Simulation summary

1. BiAlO3 in Amm2: GGA-PBEsol volume 11.1 Å³/atom
2. MnLi5 in Cmmm, on the lattice of MnPt5: LDA density of states within about 0.2 eV of the Fermi level 0.744 states/eV per atom, spin polarisation near the Fermi level -45.25 %, largest spin moment on one atom 3.655 μB
3. Ga4AlN5 in I-4m2, on the lattice of In4AlN5: r²SCAN mean distance to the nearest neighbour 2.101 Å, mean distance from the Ga site to its 4 nearest neighbours 2.120 Å
4. stannic sulfide (SnS2) in R-3m: PET-MAD-S 1.6+D3(BJ) (machine-learned potential) (remark: without LO-TO splitting) highest zone-center phonon 371 cm-1 [experiment: SnS2 (P-3m1): highest zone-centre phonon 339 cm⁻¹ (single crystal, room-temperature far-infrared reflectivity)]
5. ordered Mg0.8Zn0.2Se in R3m, under an applied pressure of 6 GPa: HISS theoretical smallest direct gap 3.877 eV
6. MgCdZn3S5 in R3m, (0001) biaxial strain, ε = +2%: r²SCAN strain normal to the (0001) plane -1.336 %
7. Na3TaSe4 in I-42m: MACE-MPA-0 (machine-learned potential) bulk modulus 22 GPa
8. stannite Ag2CdSnSe4: HSE theoretical smallest direct gap 0.698 eV
9. TaIrCo4 in F-43m: r²SCAN volume 12.3 Å³/atom
10. Sr2AgP in R-3m: HSE theoretical smallest direct gap 1.148 eV, hole mass (harmonic mean over directions) 1.369 m_e
11. zinc blende strontium monoxide in F-43m: GGA-PBEsol volume 21.4 Å³/atom [experiment: SrO (Fm-3m): volume 14.99 Å³/atom (diffraction)]
12. ζ′-Au5Sn, under an applied pressure of 20 GPa: HSE lowest optical phonon at the zone centre (negative if imaginary) 53.97 cm⁻¹